Compound & Symmetry & Case & experiment & Theory & Remark & Result \\
\hline
MoSi$_{3}$C$_{4}$ & P3m1, no. 156 & - & - & GGA-PBEsol & - & elastic constant C33 472.7 GPa; elastic constant C44 58.37 GPa; Poisson's ratio (Hill average) 0.320; longitudinal speed of sound in a polycrystal 8.888 km/s; transverse speed of sound in a polycrystal 4.575 km/s; elastic Debye temperature 687.3 K \\
Cu$_{2}$ZrP$_{2}$ & P$\bar{3}$m1, no. 164 & +2.4% uniaxial strain along [0001] & - & PBEsol+SOC & - & density of states within about 0.2 eV of the Fermi level 0.159 states/eV per atom \\
HfWZr$_{2}$S$_{8}$ & C2/m, no. 12 & - & - & GGA-PBE & - & volume 22 Å³/atom \\
TiCoNi2Al2 & Amm2 & +0.8% uniaxial strain along [010] & - & MACE-MPA-0 (machine-learned potential) & - & energy relative to the unstrained cell 0.421 meV/atom; uniaxial stress, positive in tension 1.367 GPa \\
ordered CuIn$_{0.5}$Ga$_{0.5}$Te$_{2}$ & I$\bar{4}$, no. 82 & - & CuIn0.5Ga0.5Te2 (alloy, I-42d): band gap 1.27 eV (film, optical absorption) & GGA-PBE & doubtful: the gap is so narrow that the bands may be crossed or inverted & calculated smallest direct gap 0.084 eV \\
Cu$_{2}$CoGa & Fm$\bar{3}$m, no. 225 & - & - & GGA-PBEsol & - & formation energy 0.0 eV/atom \\
ordered Hf$_{0.5}$Ti$_{0.5}$Si$_{2}$ & F222, no. 22 & - & - & GGA-PBE & - & volume 15 Å³/atom \\
ordered Hf$_{0.5}$Ti$_{0.5}$Si & Pmm2, no. 25 & - & - & GGA-PBE & - & density of states within about 0.4 eV of the Fermi level 0.484 states/eV per atom \\